First-principles data

TiMoN2 [P-3m1], +0.5% biaxial strain in the (0001) plane / r²SCAN (remark: doubtful) / electronic density of states near the Fermi level (within about 0.2 eV) 0.306 states/eV per atom
rock-salt NZr [#225] / revPBE / average volume per atom 12.3 Å^3/atom [lab value: volume = 11.99 Å³/atom (diffraction)]
monoclinic Al₂Mg₃N₄ [#15], uniaxial [001] strain of +3% / PBE / maximum first-shell bond length around aluminum 1.944 angstrom / average strain perpendicular to the loading direction -0.734 %
Bi2SeTe2 [R3m] / PBE+D3(BJ) / heat of formation -0.27 eV/atom [lab value: Bi2SeTe2 (R-3m): formation enthalpy = -102 kJ/mol (at 298 K, by electromotive force measurements)]
trigonal AsGaInP [#156], biaxially strained by -2.4% in the (0001) plane / PBEsol+D3 / average volume per atom 22.9 Å^3/atom
monoclinic Ga₈P₇Sb [#8] / PBE (remark: doubtful: the gap is so narrow that the bands may be inverted) / hole conductivity effective mass (directional harmonic mean) 0.204 m₀
fcc Rh / r²SCAN / electronic density of states near the Fermi level (within about 0.2 eV) 1.278 states/eV per atom / average Fermi velocity 6.244 10⁵ m/s
V2CN [P4/mmm] / PBE (remark: without LO-TO splitting) / ω_max(Γ) 594 1/cm
Ce2ZrO6 [I4/mmm] / HSE03 / theoretical smallest valence-to-conduction band gap at the same k-point 3.288 eV
WMo [Cmmm] / PBE (remark: without LO-TO splitting) / ω_max(Γ) 243 1/cm
orthorhombic Hg₂S₂SeZn [#44] / PET-OMat-S (machine-learned potential) / average volume per atom 25.7 Å^3/atom
monoclinic Co₂Fe₃Ni₂ [#8] / PBEsol / lattice constant a 8.393 angstrom / unit-cell parameter b 3.955 angstrom / lattice parameter c 4.608 angstrom / density 8.793 g/cm^3 / average nearest-neighbor distance 2.374 angstrom / lattice parameter β (conventional cell) 95.98 °
tetragonal CuSbTe₂ [#115] / PBEsol / heat of formation 0.10 eV/atom
trigonal Al₅BN₆ [#156] / PBEsol / average volume per atom 9.7 Å^3/atom
monoclinic LaO₇ScSi₂ [#5], cell parameters taken from LaLuSi₂O₇ / PBEsol (remark: doubtful) / hole conductivity effective mass (directional harmonic mean) 2.105 m₀
orthorhombic B₄SnZn [#47], pressure: 4 GPa / optB88-vdW / average volume per atom 10.6 Å^3/atom
WCoSi2 [P4/mmm] / MACE-MPA-0 (machine-learned potential) / c11 183.7 GPa / c12 209.8 GPa / c13 214.1 GPa / c33 435.6 GPa / c44 69.24 GPa
tetragonal HfS₄Ti [#119] / HSEsol / theoretical band gap 0.44 eV
cubic SrZrO3 [Pm-3m], at 3 GPa / GW (G0W0@PBE) / theoretical band gap 5.01 eV
orthorhombic O₅Ta₂ [#65], biaxially strained by +2% in the (100) plane, cell otherwise fixed / PET-OMat-S+D3(BJ) (machine-learned potential) / strain energy Es 18.90 meV atom⁻¹ / average in-plane stress (tensile positive) 10.28 GPa
Zr3C [P6322], on the lattice of Zr3O / LDA / electronic density of states near the Fermi level (within about 0.2 eV) 0.999 states/eV per atom
orthorhombic AlAs₂B₃N₂ [#25], pressure: 2 GPa / r²SCAN / hole conductivity effective mass (directional harmonic mean) 0.301 m₀
InS, sheet / PBEsol / lowest optical-branch frequency at the BZ center (negative for an imaginary mode) 39.00 1/cm
rhombohedral C₇Ta₃Ti₂V₂ [#166] / PET-MAD-S 1.6 (machine-learned potential) / lowest optical-branch frequency at the BZ center (negative for an imaginary mode) 65.15 1/cm
hexagonal NbY [#187] / PET-OMAD-S (machine-learned potential) / heat of formation 0.48 eV/atom
CoNi3Ge2Si2 [Pm], +1.5% biaxial strain in the (001) plane / PBEsol / average volume per atom 12.5 Å^3/atom
tetragonal GeS₂ [#122] / LDA (remark: without LO-TO splitting) / ω_max(Γ) 400 1/cm
monoclinic NiSi₃Zr₃ [#12] / PBE / total magnetic moment per atom 0.00 Bohr magnetons per atom
orthorhombic Ba₂Br₃Fe₄P₃ [#38] / PBEsol / average volume per atom 22.1 Å^3/atom
orthorhombic GeO₆Si₂ [#21], biaxially strained by +3.6% in the (100) plane / LDA / theoretical smallest valence-to-conduction band gap at the same k-point 4.191 eV
4H-Ge / PBEsol / lattice constant a 4.015 angstrom / lattice parameter c 13.17 angstrom / density 5.248 g/cm^3 / average nearest-neighbor distance 2.458 angstrom / minimum first-shell coordination distance d_min of Ge 2.455 angstrom / maximum first-shell bond length around germanium 2.479 angstrom [lab value: a = 3.99, c = 13.107 Å (4-layer polytype, powder X-ray diffraction refinement); Ge (Fd-3m): density = 5.323 g/cm³ (at STP)]
monoclinic CrN₅Nb₄ [#12] / r²SCAN / electronic density of states near the Fermi level (within about 0.2 eV) 0.425 states/eV per atom / electron spin polarization in an energy window around EF 4.65 % / max. atomic spin moment ms 2.329 μB